Simulation summary

- orthorhombic Sr2ZnCuO4 (Amm2): PBEsol net magnetic moment 0.12 μB per atom
- tetragonal MgHf3ZrZn (I4/mmm): PBEsol formation energy -0.06 eV per atom
- cubic KTaO3, under biaxial strain of -1.5% in the (110) plane: LAK calculated band gap 2.83 eV [measured: unstrained KTaO3 (perovskite, Pm-3m): band gap = 3.5 eV]
- monoclinic TaAsO (P2_1/c): SevenNet-0 (machine-learned potential) (remark: doubtful: it relaxed to a cell whose proportions differ from the given one's by over 8%) volume 15.8 Å³ per atom
- trigonal ZrNbVN3 (P-3m1): HSE06 density of states within about 0.4 eV of the Fermi level 0.280 states/eV per atom
- orthorhombic Hg3ZnSe4 (Amm2), at a pressure of 2 GPa: LDA+U volume 25.5 Å³ per atom
- wurtz-stannite MgCu2SiSe4, uniaxial strain ε = +1.2% along [010]: r2SCAN (remark: without LO-TO splitting) highest zone-center phonon frequency 411 cm⁻¹
- V2TaSn (Cmcm): MACE-MPA-0 (machine-learned potential) shear modulus (Hill average) 62.31 GPa, Young's modulus (Hill average) 165.4 GPa, Poisson's ratio (Hill average) 0.328, longitudinal speed of sound in a polycrystal 4.928 km/s, transverse speed of sound in a polycrystal 2.496 km/s, elastic Debye temperature 326.1 K
- tetragonal SiC (P4_2/mnm): HSE06 calculated band gap 2.96 eV [measured: SiC (6-layer polytype, P63mc): band gap = 3.02 eV (optical)]
- trigonal Cs2TiF6 (P-3m1): PBEsol lowest optical phonon at the zone centre (negative if imaginary) 50.96 cm⁻¹, mean electronic relative permittivity 2.480, long-wavelength refractive index (mean over directions) 1.575, birefringence (extraordinary less ordinary index) -0.034
- Ba4N2ClI (R-3m): HSE06 calculated smallest direct gap 1.979 eV
- hexagonal RbAgTe (P-6m2): LDA (remark: doubtful: the gap is so narrow that the bands may be inverted) hole mass (harmonic mean over directions) 0.215 m_e
- hexagonal YAg2Al3 (P6/mmm): PBEsol volume 18.3 Å³ per atom
- tetragonal Ba2La2InGa3Al4 (I4mm): SG4 formation energy -0.40 eV per atom
- Al7P4Sb2As (P1): PBEsol bulk modulus 73 GPa
- GaBP2 (P-4m2), +1% uniaxial strain along [001]: HSE06 calculated band gap 1.13 eV
- HfMoN2 (Pmmn): HSE06 calculated band gap 0.00 eV
- ZrV5Sn2 (P-4m2): HSE06 density of states within about 0.2 eV of the Fermi level 0.711 states/eV per atom
- tetragonal Mg3Zn2O5 (I4/mmm), at a pressure of 12 GPa: evGW0@r²SCAN calculated band gap 5.37 eV
- orthorhombic NbWAl (Imma): rev-vdW-DF2 density of states within about 0.4 eV of the Fermi level 0.661 states/eV per atom
- orthorhombic AgNCO (Cmcm): MACE-MPA-0+D3(BJ) (machine-learned potential) (remark: without LO-TO splitting) highest zone-center phonon frequency 2036 cm⁻¹
- γ-MoC (P-6m2), +3% biaxial strain in the (10-10) plane, other dimensions held: HSE06 density of states within about 0.2 eV of the Fermi level 0.159 states/eV per atom, mean Fermi velocity 5.910 10⁵ m/s, energy relative to the unstrained cell 51.78 meV/atom, mean in-plane stress, positive in tension 25.88 GPa
- tetragonal CdAs2 (I4_122), at a pressure of 3 GPa: PET-OMAD-S (machine-learned potential) shear modulus (Hill average) 18.40 GPa, Young's modulus (Hill average) 49.87 GPa, elastic constant C11 59.76 GPa, elastic constant C12 50.97 GPa, elastic constant C13 51.83 GPa, elastic constant C33 106.1 GPa
- orthorhombic Mo2IrNi (Pmmm): PET-OMAD-S (machine-learned potential) shear modulus (Hill average) 124.8 GPa, Young's modulus (Hill average) 325.5 GPa, Poisson's ratio (Hill average) 0.305, longitudinal speed of sound in a polycrystal 5.757 km/s, transverse speed of sound in a polycrystal 3.051 km/s, elastic Debye temperature 424.1 K